| formula | space group | case | theory | remark | result | expt. |
|---|---|---|---|---|---|---|
| As4SeS3Cl4 | Cm | - | optB88-vdW | doubtful: it includes the strain energy of another functional's geometry | heat of formation -0.50 eV atom⁻¹ | - |
| tetragonal Au$_{2}$InBS$_{4}$ | I-4 | - | PBEsol+D3(BJ) | doubtful: it includes the strain energy of another functional's geometry | heat of formation -0.27 eV atom⁻¹ | - |
| trigonal AgAlS$_{2}$ | P3m1 | - | WC | - | calculated direct gap E$_{g}$,dir 1.846 eV | AgAlS2 (I-42d): band gap = 3.13 eV (single crystal, room-temperature gap) |
| trigonal CdZn$_{2}$S$_{3}$ | P3m1 | +2.4% biaxial strain in the (11-20) plane | PET-OMAD-S (machine-learned potential) | - | E$_{strained}$ − E$_{unstrained}$ 9.295 meV per atom; mean in-plane stress σ$_{∥}$ (positive = tensile) 2.912 GPa | - |
| Gd2Ni2Si5Ge | Amm2 | - | DFT-r2SCAN | - | heat of formation -0.59 eV atom⁻¹ | - |
| 2H-Au | - | started as hcp | GAM | - | DOS within ~0.2 eV of E$_{F}$ 0.292 states/eV per atom; mean Fermi speed 13.54 10⁵ m/s; polarization-averaged intraband plasma energy 8.740 eV; ħω_p,ab 8.784 eV; bare c-axis plasma frequency ω$_{p}$,c 8.652 eV; orientationally averaged ρλ figure of merit 8.911 10⁻¹⁶ Ω m² | Au (Fm-3m): plasma energy = 8.7 eV, plasma energy = 9.1 eV (Drude model parameter), plasma energy = 9 eV |
| monoclinic ordered CdSnAs$_{0.5}$Sb$_{1.5}$ | C2 | +1.5% uniaxial strain along [100] | GAM | - | volume 36.6 Å³/atom | - |
| tetragonal ordered Ga$_{0.8}$Al$_{0.2}$P$_{0.8}$As$_{0.2}$ | I-4m2 | - | AM05 | - | volume 20.7 Å³/atom | - |
| hexagonal Cd$_{2}$MnS$_{3}$ | P6$_{3}$mc | +1% biaxial strain in the (11-20) plane | DFT-r2SCAN | not the ground state | volume 24.5 Å³/atom | - |
| MgVO3 | Cmcm | +1.6% biaxial strain in the (100) plane, other dimensions held | PBEsol+DMFT | - | largest local d moment surviving at long times in the paramagnet 1.015 μB; largest unscreened (instantaneous) d-shell local moment 1.586 μB | - |
| Cd4SnGeO8 | C2/m | +0.5% biaxial strain in the (010) plane | MACE-MPA-0 (machine-learned potential) | - | lowest optical phonon frequency at Γ (imaginary shown as negative) 65.98 cm^-1 | - |
| tetragonal ordered CuGa$_{0.5}$Al$_{0.5}$Se$_{2}$ | I-4 | on the lattice of Cu2GaAlS4 | r2SCAN+D4 | - | calculated direct gap E$_{g}$,dir 1.845 eV | - |
| trigonal Mg$_{2}$GeO$_{4}$ | P-3m1 | - | DFT-PBEsol | - | electron band mass 0.37 m_0 | - |
| hexagonal CaCdPH | P6$_{3}$mc | - | DFT-HSE06 | - | calculated energy band gap 1.87 eV | - |
| orthorhombic GeIBr | Pmn2$_{1}$ | - | DFT (LDA) | - | volume 31.0 Å³/atom | - |
| trigonal ZnS | P3m1 | +2.4% biaxial strain in the (0001) plane | DFT-PBEsol | - | volume 19.9 Å³/atom | unstrained ZnS (16-layer polytype, P63mc): volume = 19.78 Å³/atom (diffraction) |